{"compound": "CuFe", "space_group": "P-6m2, No. 187", "system": "in the NiFe lattice", "method": "SCAN", "net magnetic moment [μB per atom]": 1.37, "experiment": "unstrained CuFe (alloy, Fm-3m): saturation moment per atom 1.162 μB (0 K, saturation magnetization)"}
{"compound": "TlFe5O8", "space_group": "C2/m, No. 12", "method": "DFT (r2SCAN)", "net magnetic moment [μB per atom]": 0.35}
{"compound": "BaMn2Bi2", "space_group": "I4/mmm, No. 139", "system": "under biaxial strain of +1.2% in the (100) plane", "method": "DFT-PBEsol", "net magnetic moment [μB per atom]": 0.00}
{"compound": "Mn2GeMoO7", "space_group": "Cm, No. 8", "system": "ε_biax = -3% in the (001) plane, all other strains zero", "method": "DFT-PBEsol", "net magnetic moment [μB per atom]": 0.91}
{"compound": "Sn2FeNbO6", "space_group": "P4/mmm, No. 123", "system": "under an applied pressure of 1.5 GPa", "method": "DFT-PBEsol", "net magnetic moment [μB per atom]": 0.25}
{"compound": "MnNi3F8", "space_group": "P2/m, No. 10", "method": "hybrid DFT (HSE06)", "net magnetic moment [μB per atom]": 0.25}
{"compound": "CoCl2", "system": "atomically thin sheet, uniaxial strain εyy = +2%, y in-plane and ⊥ shortest lattice vector", "method": "DFT-PBE", "net magnetic moment [μB per atom]": 1.00}
{"compound": "full-Heusler Co2ZrGa", "space_group": "Fm-3m, No. 225", "method": "DFT (r2SCAN)", "net magnetic moment [μB per atom]": 0.25}
{"compound": "gamma′-Fe4C", "space_group": "Pm-3m", "system": "+3% biaxial strain in the (001) plane", "method": "DFT (r2SCAN)", "net magnetic moment [μB per atom]": 2.13}
{"compound": "Hf5NiSn3", "space_group": "P63/mcm", "method": "DFT-PBE", "net magnetic moment [μB per atom]": 0.00}
{"compound": "Pb2TiVS6", "space_group": "Pmm2, No. 25", "system": "ε_biax = +1.6% in the (001) plane, all other strains zero", "method": "DFT (LDA)", "net magnetic moment [μB per atom]": 0.09}
{"compound": "Ni7Pd", "space_group": "Fm-3m", "method": "LAK", "net magnetic moment [μB per atom]": 0.76}
{"compound": "Fe3Ni3Si2", "space_group": "Pmmm, No. 47", "system": "ε_biax = +2% in the (100) plane, all other strains zero", "method": "DFT-PBE", "net magnetic moment [μB per atom]": 0.83}
{"compound": "Sr2FeNbO6", "space_group": "P4/mmm, No. 123", "system": "under biaxial strain of +1.5% in the (110) plane", "method": "DFT-PBEsol", "net magnetic moment [μB per atom]": 0.38}
{"compound": "Cu2CoAl", "space_group": "P-3m1", "system": "+1.5% uniaxial strain along [0001]", "method": "DFT-PBEsol", "net magnetic moment [μB per atom]": 0.00}
{"compound": "Pt4GeV", "space_group": "P-6m2", "system": "-2.4% biaxial strain in the (0001) plane", "method": "DFT (r2SCAN)", "net magnetic moment [μB per atom]": 0.30}
{"compound": "Fe3AlSi", "space_group": "Pm-3m", "method": "DFT (LDA)", "net magnetic moment [μB per atom]": 1.01}
{"compound": "Mn6IrPtN2", "space_group": "P4/mmm, No. 123", "method": "hybrid DFT (HSE06)", "remark": "doubtful", "net magnetic moment [μB per atom]": 1.67}
{"compound": "Co3Au", "space_group": "Pm-3m, No. 221", "method": "optB88-vdW", "net magnetic moment [μB per atom]": 1.23}
{"compound": "Pb4Mn4PAs3", "space_group": "Pmm2, No. 25", "system": "in the Na4Mn4PAs3 lattice", "method": "DFT (r2SCAN)", "net magnetic moment [μB per atom]": 0.00}
{"compound": "K3Cr2F9", "space_group": "P63/mmc, No. 194", "method": "PBE+U", "net magnetic moment [μB per atom]": 0.00}
{"compound": "Sr2RuTaO6", "space_group": "P4/mmm, No. 123", "method": "AM05", "net magnetic moment [μB per atom]": 0.10}
{"compound": "TiFeCl6", "space_group": "R3, No. 146", "method": "rVV10", "net magnetic moment [μB per atom]": 0.50}
{"compound": "H12CrAs4Cl2I", "space_group": "C2/m, No. 12", "method": "DFT-PBEsol", "net magnetic moment [μB per atom]": 0.15}
{"compound": "Fe3ZnMn4O12", "space_group": "R-3, No. 148", "method": "PBE+U", "net magnetic moment [μB per atom]": 1.50}
{"compound": "YBi3Cr4O14", "space_group": "R-3m", "method": "DFT (r2SCAN)", "net magnetic moment [μB per atom]": 0.36}
{"compound": "CoAgAl", "space_group": "P3m1, No. 156", "method": "PBE+D2", "net magnetic moment [μB per atom]": 0.39}
{"compound": "MnFePt2", "space_group": "Pmmm, No. 47", "system": "uniaxial strain ∥ [010]: +1.6%", "method": "DFT (LDA)", "net magnetic moment [μB per atom]": 0.00}
{"compound": "NaFeSn2O6", "space_group": "C2/c, No. 15", "system": "ε_biax = +1.6% in the (001) plane, all other strains zero", "method": "LAK", "remark": "not the ground state", "net magnetic moment [μB per atom]": 0.50}
{"compound": "CoPd", "space_group": "P3m1, No. 156", "system": "ε_biax = +2% in the (11-20) plane, all other strains zero", "method": "DFT-PBE", "net magnetic moment [μB per atom]": 1.07, "experiment": "unstrained CoPd (alloy, Fm-3m): saturation moment per atom 1.165 μB (magnetic induction)"}
{"compound": "SrY2FeO5", "space_group": "P4/mbm, No. 127", "method": "PBE+U", "net magnetic moment [μB per atom]": 0.44}
{"compound": "L10 FePt", "method": "DFT-PBEsol", "net magnetic moment [μB per atom]": 1.60, "experiment": "net moment 1.7 μB/atom"}